According to a test of r2SCAN's magnetic order (no splitting calculated), MnLa2H6 [No. 225] (remark: not an altermagnet) has an average altermagnetic spin splitting (HSE06) of 0.000 eV.
According to r²SCAN, a Ti3Se4(12-31) slab [No. 176] has a γ_surf of 0.68 J/m².
According to r2SCAN+rVV10, InPdSb [No. 131] has a bulk modulus B of 93 GPa.
According to r2SCAN+rVV10, NbNaO2 [No. 194] has a total magnetic moment per atom of 0.00 μ_B/atom.
According to r2SCAN+rVV10, Ti2Pb3O7 [No. 139] has a cell volume per atom of 13.2 Å³/atom.
At the r²SCAN level, Mn6ScSi6 [No. 191] shows a bulk modulus B of 164 GPa.
According to r²SCAN, a Ru2Mg3(520) slab [No. 213] has an electron work function of 3.63 eV.
At the r²SCAN level, the (010) surface of Ti4Sn [Imma] (remark: perhaps lowered by a distortion) shows a γ_surf of 1.77 J/m².
At the r2SCAN+DMFT at 600 K with a fixed double counting, paramagnetic level, VIn2Te4 [No. 164] shows an equal-time local moment from DMFT of 3.178 Bohr magnetons and a DMFT local moment m_loc on long timescales of 3.03 Bohr magnetons.
According to r2SCAN+rVV10, wurtzite-stannite CdCu2SiS4 has a cell volume per atom of 18.9 Å³/atom. As measured, it has a volume of 19.24 Å³/atom (diffraction).
According to r²SCAN, Ir19Ca5P12 [No. 189] has a formation energy from the elements of -0.80 eV/atom.
At the r²SCAN level, a V2TiC2(01-18) slab [No. 166] shows a γ_surf of 2.48 J/m².
At the r²SCAN level, AlCa3As3 [No. 62] shows a shear modulus of 33 GPa and a Young modulus of 81 GPa.
According to diffusion Monte Carlo on cohesion (with LDA's fixed nodes, against r2SCAN), LiAlSi3O8 [P-1] has a diffusion Monte Carlo correction to the cohesive energy of 0.04 eV/atom.
At the r2SCAN+rVV10 level, orthorhombic MgSiN2 [Pna21] shows a bulk modulus B of 188 GPa. When it is measured, the bulk modulus is 184 GPa (powder).
According to r²SCAN, an InPt8(411) slab [No. 139] has an electron work function of 5.33 eV.
At the r²SCAN level, Dy2SrO4 [No. 62] shows a formation energy from the elements of -3.65 eV/atom.
According to r²SCAN, a Hf5Ge3(10-10) slab [No. 193] has a γ_surf of 1.90 J/m².
At the the RPA on formation and cohesion (on r2SCAN's orbitals) level, Mg2SrN2 [No. 164] shows a formation energy from exact exchange plus RPA correlation (EXX+RPA) of -0.87 eV/atom and an E_coh (RPA) of 3.63 eV/atom.
According to HSE, Ca5P3H [No. 193] has a calculated band-gap energy of 1.30 eV.
According to AFQMC on cohesion (with the RPA's size correction), monoclinic lithium metaborate has an AFQMC atomization energy per atom of 5.88 eV/atom and a proportion of the cohesion energy arising from correlation effects of 27 %.
At the r²SCAN level, AlGa4Fe [No. 140] shows a total magnetic moment per atom of 0.28 μ_B/atom.
According to r²SCAN, Al6Sr4O12S [No. 217] has a cell volume per atom of 17.3 Å³/atom.
At the AMSET (on r2SCAN's bands) level, RbGe3As3 [No. 62] shows an electron drift mobility in the PV cell of 75.1 cm²/(V s) and a hole mobility in the cell of 10.0 cm²/(V s).